DFT results

- ordered Hf<sub>0.5</sub>Zr<sub>0.5</sub> (space group P-6m2), under biaxial strain of +2% in the (0001) plane: DFT (PBEsol) (remark: without LO-TO splitting) highest optical phonon frequency at Γ 139 1/cm
- Fe<sub>2</sub>Co<sub>3</sub>Mn<sub>3</sub> (space group R-3m): SevenNet-0 (machine-learned potential) (remark: without LO-TO splitting) highest optical phonon frequency at Γ 229 1/cm
- cubic indium(III) nitride, under biaxial strain of +3% in the (111) plane: WC (remark: without LO-TO splitting) highest optical phonon frequency at Γ 433 1/cm [measured: InN (F-43m): highest zone-centre phonon = 457 cm⁻¹ (film, Raman scattering)]
- WSTe, nanosheet, +1% in-plane biaxial strain: Stillinger-Weber (force field) (remark: without LO-TO splitting) highest optical phonon frequency at Γ 484 1/cm
- InAlSb2 (space group P-4m2), -1.5% biaxial strain in the (001) plane: PET-MAD-S 1.6 (machine-learned potential) (remark: without LO-TO splitting) highest optical phonon frequency at Γ 314 1/cm
- 4H-Ge (space group P63/mmc), -1% biaxial strain in the (0001) plane: GFN1-xTB (tight binding) (remark: without LO-TO splitting) highest optical phonon frequency at Γ 238 1/cm [measured: unstrained Ge (diamond, Fd-3m): highest zone-centre phonon = 300.7 cm⁻¹ (single crystal, 298 K, Raman scattering)]
- InAlO<sub>3</sub> (space group R-3c): DFT (r2SCAN) (remark: without LO-TO splitting) highest optical phonon frequency at Γ 724 1/cm
- chalcopyrite silver indium telluride: PBE+D3 (remark: without LO-TO splitting) highest optical phonon frequency at Γ 167 1/cm [measured: highest zone-centre phonon = 168 cm⁻¹ (far-infrared reflectivity)]